DFT results

| Crystal | Space group | System | Method | Remark | Result | measured |
|---|---|---|---|---|---|---|
| B2CoNi | P4/mmm | - | PBE | - | minimum optical phonon frequency ω_min at the Γ point (imaginary modes negative) -87.01 1/cm | - |
| K2VGe3O9 | P63/m, #176 | - | PBE+U | - | total magnetic moment per atom 0.0 μB per atom | - |
| AuIn3 | P4/mmm, #123 | - | r2SCAN | - | enthalpy of formation -0.1 eV atom⁻¹ | - |
| In5AlN4P2 | Cm, #8 | - | LAK | doubtful: it includes the strain energy of another functional's geometry | enthalpy of formation -0.3 eV atom⁻¹ | - |
| InPO4 | P3121 | - | MS2 | - | CBM effective mass 0.48 m₀ | - |
| Sm3Co6Zn2 | Im-3m | - | PBE | - | atomic volume 16 Å³ per atom | - |
| Mo | Im-3m | - | PBEsol | - | atomic volume 15 Å³ per atom | volume = 15.58 Å³/atom (diffraction) |
| RuNiAl2 | P4/mmm, #123 | ε_[001] = +0.8%, uniaxial | r2SCAN | - | N(E) within ~0.2 eV of E_F 0.334 states/eV per atom; mean Fermi velocity ⟨v_F⟩ 5.446 10⁵ m/s; E_strained − E_unstrained 0.752 meV/atom; σ_uniaxial (tensile > 0) 2.224 GPa | - |
| GeSiCSn | Pmm2, #25 | P = 8 GPa | PBE | - | N(E) within ~0.2 eV of E_F 0.250 states/eV per atom; mean Fermi velocity ⟨v_F⟩ 8.667 10⁵ m/s | - |
| NbV | Cmmm, #65 | sheared by +1.5% between the [100] and [001] axes | PBE | - | average distance from each atom to its closest neighbor 2.652 angstrom; minimum distance from V to its nearest neighbors 2.652 angstrom; distance from vanadium to the furthest atom in its first coordination sphere 3.210 angstrom | - |
| WMo2ReS8 | P3m1 | - | PBE+D3(BJ) | - | N(E) within ~0.4 eV of E_F 0.257 states/eV per atom; spin polarisation in the vicinity of the Fermi level 6.98 %; largest on-site spin moment 0.159 μ_B | - |
| Ga5AlN6 | Cm, #8 | biaxially strained by +2.4% in the (001) plane, cell otherwise fixed | PET-OMAD-S (machine-learned potential) | - | E_strained − E_unstrained 17.63 meV/atom; half-trace of the in-plane stress tensor (compression negative) 9.870 GPa | - |
| GeSb2SeTe3 | - | two-dimensional crystal | HSE06 | - | theoretical band-gap energy 1.0 eV | - |
| BaAl4 | I4/mmm, #139 | - | PBE | - | ρ 3.444 g/cm³; average distance from each atom to its closest neighbor 2.867 angstrom; unit cell dimension a 4.573 angstrom; c 11.31 angstrom; ⟨d_NN⟩ (Ba site, 16-fold coordination) 3.569 angstrom | density = 3.54 g/cm³ (X-ray density), a = 4.566 Å (BaAl4 type) |
| WNb3Te8 | Imm2, #44 | - | rev-vdW-DF2 | doubtful | N(E) within ~0.4 eV of E_F 0.654 states/eV per atom | - |
| Ge2SbS2I3 | Cmcm, #63 | - | HSE06@PBE | - | theoretical band-gap energy 1.4 eV | - |
| SnCSi2O8 | C2, #5 | - | PBE | doubtful | hole effective mass (harmonic mean over directions) 3.567 m₀ | - |
| CdZn3S2Te2 | P-4m2, #115 | (001) in-plane biaxial strain of +0.8% | Stillinger-Weber (force field) | - | atomic volume 25 Å³ per atom | - |
| MnSe | P63/mmc, #194 | - | PBEsol | not the ground state | atomic volume 17 Å³ per atom | MnSe (P63mc): volume = 24.70 Å³/atom (diffraction) |
| Hg2Zn2SeTe3 | Pm, #6 | (001) in-plane biaxial strain of -1% | PBE | - | unit cell dimension a 7.644 angstrom; lattice parameter b 4.404 angstrom; c 14.91 angstrom; ρ 6.672 g/cm³; average distance from each atom to its closest neighbor 2.653 angstrom; minimum distance from Zn to its nearest neighbors 2.479 angstrom | - |
| SnSi2O6 | C2/c, #15 | - | PBEsol | - | static dielectric constant κ 7 | - |
| GdB6 | Pm-3m, #221 | - | WC | - | total magnetic moment per atom 1.0 μB per atom | - |
| CoNiSi2 | P4/mmm, #123 | - | LDA | - | theoretical band-gap energy 0.0 eV | - |
| BaLiTeF | P4/nmm, #129 | - | RPBE+D3 | - | theoretical band-gap energy 2.7 eV | - |